Simulation summary

| compound | space group | system | theory | theoretical E_gap [eV] | experimental value |
|---|---|---|---|---|---|
| InAlO3 | R3c, no. 161 | biaxial ε_∥ = -0.5%, (10-10) plane | HSE06@PBE | 3.8 | - |
| Ba2SnTiO6 | P4/mmm, no. 123 | +3% [100] uniaxial strain | HSE06 hybrid DFT | 2.9 | - |
| CuPb4Se4S4 | R3m, no. 160 | - | r2SCAN meta-GGA | 0.0 | - |
| Bi3Te2Se | P3m1, no. 156 | -4.5% [1-100] uniaxial strain | HSE06 hybrid DFT | 0.0 | - |
| Ge4SSe2Te | Pm, no. 6 | -2% [010] uniaxial strain | r2SCAN+rVV10 | 0.6 | - |
| barium stannate | Imma, no. 74 | +1.6% axial strain along [001] at fixed cross-section | DFT (PBEsol) | 0.8 | BaSnO3 (cubic perovskite, Pm-3m): band gap 2.99 eV (single crystal, 298 K, indirect, melt-grown, undoped, optical absorption) |
| SnSSe | - | nanosheet, ε_biax = -1.2% in plane | r2SCAN meta-GGA | 1.3 | - |
| ordered TlCl0.5I0.5 | R-3m, no. 166 | - | DFT (PBEsol) | 1.7 | - |
| InGa2As3 | Imm2, no. 44 | at 1.5 GPa | HSE06 hybrid DFT | 1.1 | - |
| Cd2Zn2S3Se | P3m1, no. 156 | biaxial ε_∥ = -1.5%, (0001) plane | HSE06@PBE | 1.6 | - |
| lanthanum niobate | P2/c, no. 13 | - | DFT (PBEsol) | 3.3 | LaNbO4 (monoclinic fergusonite, C2/c): band gap 4.35 eV (powder, UV-vis diffuse reflectance) |
| Pb3CdSSe3 | R3m, no. 160 | biaxial ε_∥ = +1%, (0001) plane | DFT (PBE) | 0.4 | - |
| Ga4AlAsPSb3 | Cm, no. 8 | +1.5% [001] uniaxial strain | HSE06@PBE | 0.7 | - |
| NaBiS2 | I41/amd | -1.2% uniaxial strain along [100] | DFT-LDA | 0.6 | NaBiS2 (alloy, Fm-3m): band gap 1.4 eV (nanostructure, optical absorption) |
| rock-salt YSe | Fm-3m | - | WC | 0.0 | band gap 0 eV (a metal, no gap) |
| RuFeSe4 | P2/m | - | HSE06 hybrid DFT | 1.4 | - |